Al3GaN4 in I-42m, C substituting for N, site fraction 1/20
functional: DD-RSH-CAM
remark: doubtful
calculated widest gap near the Fermi level: 2.456 eV
measured: Al0.75Ga0.25N (alloy, wurtzite, P63mc): band gap 5.25 eV (film, 300 K, deep-UV photoluminescence)

(11-20) VKSe2 surface in P6_3/mmc, t_film = 3.5 Å
functional: DFT (r2SCAN)
remark: doubtful: the cells may differ in a second way, such as a distortion that only some of them made, so their differences needn't come from the stated change
electron affinity: 3.45 eV

AgNCO in P2_1/m, two-dimensional (2D) nanosheet, layer count 3
functional: GAM
electron effective mass: 1.31 electron masses

ScI3, Y substituting for Sc in a sheet, site fraction 1/8
functional: DFT-PBEsol
ionization energy: 6.20 eV

NbW3Mo in Fmm2, (010) surface, 6.7 Å film
functional: DFT-PBEsol
surface energy: 3.38 J/m²

Mo2VTi2, (0001) thin film, slab thickness of about 14 Å, surface indexed in the ordered cell
functional: DFT (r2SCAN)
density of states within about 0.2 eV of the Fermi level: 1.177 states/eV per atom

Ni2B2ClF9 in P1, long dopant–dopant distance
functional: r²SCAN+rVV10
remark: not the ground state
net spin moment of the cell: 8 μB
largest spin moment on one atom: 1.762 μB
interaction energy of the pair (negative for attraction): 0.405 eV

(11-20) HgCaI2 surface in R-3m, t_film = 11.0 Å
functional: PET-OMat-S (machine-learned potential)
surface energy: 0.15 J/m²

PbSn3Te4 in Cmmm, Sb substituting for Te (next to 2 Pb and 4 Sn), 1 in 16
functional: hybrid DFT (HSE06)
substitution energy: 1.02 eV

NaO in Cmce
functional: DFT (r2SCAN)
formation energy: -1.18 eV per atom
measured: Na2O2 (P-62m): formation enthalpy -119.2 kcal/mol, or -1.292 eV/atom (298 K)

Cu3Pd3Cr, (0001) thin film, ca. 11 Å thick, in the ordered crystal's own setting, outermost Cr sites occupied by V
functional: DFT-PBEsol
mean distance to the nearest neighbour: 2.527 Å
height between the outermost atoms: 8.797 Å
distance from a replaced site to the nearest atom of the rest of the film: 2.489 Å

SnPdRhHf in F-43m
functional: DFT (r2SCAN)
density of states within about 0.2 eV of the Fermi level: 0.539 states/eV per atom
mean Fermi velocity: 4.151 10⁵ m/s

(1 0 0) Au2Ca4Sr surface in P2_1/m, t_film = 7.6 Å
functional: MACE-MPA-0 (machine-learned potential)
surface energy: 0.46 J/m²

RbCO in Fmmm
functional: hybrid DFT (HSE06)
calculated band gap: 3.39 eV

In3Y10Te3 in P-62m, neutral Te-on-Y antisite (next to 3 In, 2 Te and 10 Y), 32-atom simulation cell
functional: DFT-PBEsol
density of states within about 0.4 eV of the Fermi level: 0.857 states/eV per atom

InAg2, (101) thin film, approximately 8 Å thick, {610} in cubic notation, with tin replacing the outermost indium
functional: DFT (r2SCAN)
calculated band gap: 0.00 eV

Y6TaO12 in R-3
functional: DFT (r2SCAN)
formation energy: -3.66 eV per atom

Ga2Ti5C3 in R-3m, neutral Ti vacancy (site 1 of 3), pure-element reservoirs, 40-atom supercell
functional: DFT (r2SCAN)
formation energy: 7.65 eV

Mg3ScPt12 in P4/mmm
functional: r²SCAN-L
density of states within about 0.4 eV of the Fermi level: 0.770 states/eV per atom

Co3Al3Pt2Ir4 in I4/mmm
functional: DFT (r2SCAN)
remark: doubtful: it relaxed to a cell whose proportions differ from the given one's by over 8%
volume: 13.5 Å³ per atom

Sr2AgSn5 in I4mm
functional: HISS
density of states within about 0.4 eV of the Fermi level: 0.339 states/eV per atom

IrPd3As8 in R-3, (0001) surface, 3.5 Å film
functional: HISS
density of states within about 0.2 eV of the Fermi level: 0.364 states/eV per atom

GaIrFe in P-62m
functional: PET-OMat-S (machine-learned potential)
remark: without LO-TO splitting
highest zone-center phonon: 240 cm⁻¹

PbMg2F6 in P-31m
functional: MS1
remark: doubtful
hole mass (harmonic mean over directions): 1.223 m_e

CrMo3Hf2 in R-3m, neutral Cr-on-Mo antisite, pure-element reservoirs, 24-atom supercell
functional: DFT-PBEsol
formation energy: 0.19 eV

TiWHf2O8 in Immm
functional: DFT-PBEsol
volume: 11.7 Å³ per atom

Sn3HfS7Se in R3m, neutral S vacancy (site 1 of 3), pure-element reservoirs, 24-atom supercell
functional: optB86b-vdW
remark: doubtful: it includes the strain energy of another functional's geometry
formation energy: 1.58 eV

Ti2Ag in I4/mmm, Na substituting for Ti, 1 in 18
functional: DFT (r2SCAN)
substitution energy: 2.24 eV

(11-20) SrAs surface in P-6m2, t_film = 9.6 Å
functional: hybrid DFT (HSE06)
calculated band gap: 0.30 eV

Al3Ga2CuY3 in P31m, neutral Y-on-Ga antisite, 27-atom simulation cell
functional: hybrid DFT (HSE06)
density of states within about 0.4 eV of the Fermi level: 0.385 states/eV per atom

BiScTe3 in R3m
functional: DFT (LDA)
volume: 29.9 Å³ per atom

Pb2CdSeTe2 in Imm2
functional: hybrid DFT (HSE06)
calculated band gap: 0.19 eV